Within r2SCAN, Ti4InGa (C2/m) (remark: doubtful: it relaxed to a cell whose proportions differ from the given one's by over 8%) is found to have a lowest optical phonon at the zone centre (negative if imaginary) of 67.33 cm⁻¹.
ordered Ga2Si0.5Ge1.5O7 (R-3m) was studied in PBEsol, where its energy of formation equals -1.79 eV/atom.
AgZnPO4 (I-4) (-1.6% biaxial strain in the (001) plane) was studied in revM06, where its calculated band gap equals 5.82 eV.
chalcopyrite silver indium selenide (uniaxially strained by -1.5% along [110]) was studied in PET-OMAD-S (machine-learned potential), where its energy relative to the unstrained cell equals 0.792 meV/atom and its uniaxial stress, positive in tension equals -0.614 GPa.
Within SevenNet-l3i5 (machine-learned potential), Mn3FeNi2 (P4/mmm) (biaxial ε_∥ = +1.5%, (110) plane) is found to have an energy relative to the unstrained cell of 6.588 meV/atom and a mean in-plane stress, positive in tension of 5.926 GPa.
Within DD-PBE0+SOC, calcium molybdate (CaMoO4) (P2/c) is found to have a calculated smallest direct gap of 5.197 eV. When CaMoO4 (tetragonal scheelite, I41/a) is measured, the band gap is 4.5 eV (single crystal, optical absorption).
Within r²SCAN+rVV10, BeAg2GeSe4 (I-42m) is found to have an energy of formation of -0.34 eV/atom.
Within rVV10, SbAsS3 (Pmn21) is found to have a hole mass (harmonic mean over directions) of 2.283 m_e.
A15 niobium-tin (+2% uniaxial deformation along [111], cell otherwise fixed) was studied in r2SCAN (remark: without LO-TO splitting), where its top optical phonon equals 200 cm-1.
Within mBEEF, rhombohedral lanthanum chromite (remark: not the ground state) is found to have a net moment of 0.60 μB/atom.
Within PBEsol on HSE06 bands with spin–orbit coupling, ordered Ga0.5Al0.5N (P4/nmm) (at 2.5 GPa) is found to have an electron mobility at 300 K (mean over directions) of 542.4 cm²/(V s), an electron mobility at 300 K (in the basal plane) of 578.7 cm²/(V s), an electron mobility at 300 K (along c) of 469.8 cm²/(V s), a hole mobility at 300 K (mean over directions) of 136.7 cm²/(V s), a hole mobility at 300 K (in the basal plane) of 125.8 cm²/(V s) and a hole mobility at 300 K (along c) of 158.5 cm²/(V s). Experimentally, Ga0.5Al0.5N (alloy, P63mc) has an electron mobility of 33.6 cm²/(V s) (film, doped, 1.4e+18 carriers per cm³, 295 K, Hall mobility, van der Pauw Hall effect) and an electron mobility of 74 cm²/(V s) (film, 4.4e+18 carriers per cm³, n-type, Si-In co-doped). Experimentally, Ga0.5Al0.5N (alloy, wurtzite, P63mc) has a hole mobility of 2.7 cm²/(V s) (film, 2.2e+17 carriers per cm³, p-type, Mg-doped, on AlN/sapphire template).
Within HSE06, Au2CdGeTe4 (I-42m) is found to have a density of states within about 0.2 eV of the Fermi level of 0.017 states/eV per atom.